Calculated properties

Crystal, Space group, Case, Theory, ΔH_f [eV atom⁻¹], experiment
Pb3CaTe4, Cmmm, -, r2SCAN+rVV10, -0.83, -
TiNaKO3, Cmcm, -, HSE, -2.53, -
Nb12Ga3Sb, Pmmm, -, r²SCAN, -0.26, -
YCl, R-3m, -, r2SCAN+rVV10, -1.82, -
In3AgSc4, Im-3m, -, r²SCAN, -0.47, -
Al3LaGe3, R-3, -, r²SCAN, -0.38, -
Ni2PdTe4, Fd-3m, -, r²SCAN, -0.27, -
Al31InGe16S16, P2, -, r2SCANh, -0.52, -
Ag3NdTe3, R-3, -, r2SCAN+rVV10, -0.67, -
gamma-Ni31Si12, -, -, r²SCAN, -0.47, formation enthalpy -1850 kJ/mol
Rb2Cu2ThS4, C2/m, -, r²SCAN, -1.42, -
AgCO2, P21/c, -, r²SCAN, -0.84, "formation enthalpy -337 kJ/mol, or -0.872 eV per atom"
RuCuO4, Cmmm, -, r²SCAN, -0.86, -
PbAg3S4, I-42m, -, r2SCAN+rVV10, -0.09, -
MgPt5Sb, P4/mmm, -, r²SCAN, -0.54, -
K3NbO8, I-42m, -, r2SCAN+rVV10, -1.58, -
NaBiTe2, R-3m, no spin, r²SCAN, -0.65, -
Ga2Sb2Te5, P-3m1, -, LDA, -0.13, -
Rh4Sc5La, P4/mmm, -, r2SCAN+rVV10, -0.83, -
HgMg3Te4, P-43m, -, r2SCAN+rVV10, -0.80, -
Th2AsON, P3m1, -, r²SCAN, -2.54, -
Ga4GeSb2Se, I-42m, -, HSE06+D3, -0.23, -
Al2ZnSiN4, I-42m, -, r2SCAN+rVV10, -1.34, -
half-Heusler SnCuMg, -, -, r²SCAN, -0.19, -
WPd7, I4/mmm, -, r²SCAN, -0.06, -
AgY4Se3, R-3m, -, r²SCAN, -1.56, -
WGd2O6, P212121, -, r2SCAN+U, -3.24, WGd2O6 (C2/c): formation enthalpy -2824 kJ/mol
GaZr4C2, P63/mmc, -, r²SCAN, -0.78, -
CuLaSrSe3, Pnma, -, r²SCAN, -1.83, -
PdVTe5, Cmcm, no spin, r2SCAN+rVV10, -0.29, -
RbCuTe3, P-1, -, r2SCAN+rVV10, -0.43, -
OsHfGe, P-62m, -, r²SCAN, -0.64, -